{"formula": "Ruddlesden-Popper K3Mn2F7", "xc": "r2SCAN+U", "average volume per atom [Å³ per atom]": 15.7}
{"formula": "ScUS3", "sg": "Cmcm", "xc": "r2SCAN", "average volume per atom [Å³ per atom]": 21.2}
{"formula": "U3O8(OH)2", "sg": "P-1", "expt.": "volume = 14.16 Å³/atom (diffraction)", "xc": "r2SCAN", "average volume per atom [Å³ per atom]": 14.4}
{"formula": "BaCaMgSbAs", "sg": "Cmc2_1", "xc": "r2SCAN+rVV10", "average volume per atom [Å³ per atom]": 30.5}
{"formula": "(H3O)CdCl3", "sg": "Pnma", "xc": "r2SCAN+rVV10", "average volume per atom [Å³ per atom]": 16.5}
{"formula": "barium magnesium carbonate", "sg": "R-3c", "expt.": "BaMg(CO3)2 (R32): volume = 12.21 Å³/atom (diffraction)", "xc": "r2SCAN", "average volume per atom [Å³ per atom]": 12.2}
{"formula": "NaEuS2", "sg": "R-3m", "xc": "r2SCAN", "average volume per atom [Å³ per atom]": 23.8}
{"formula": "α-samarium metaborate", "expt.": "volume = 10.00 Å³/atom (diffraction)", "xc": "r2SCAN", "average volume per atom [Å³ per atom]": 9.9}
{"formula": "TaNi2Te3", "sg": "P2_1/m", "xc": "r2SCAN+rVV10", "average volume per atom [Å³ per atom]": 22.8}
{"formula": "AgGaTeS", "sg": "I2_12_12_1", "xc": "r2SCAN+rVV10", "average volume per atom [Å³ per atom]": 25.2}
{"formula": "Sc2TiO5", "sg": "Cmcm", "xc": "r2SCAN", "average volume per atom [Å³ per atom]": 12.5}
{"formula": "LaAl3(BO3)4", "sg": "R32", "xc": "r2SCAN", "average volume per atom [Å³ per atom]": 9.3}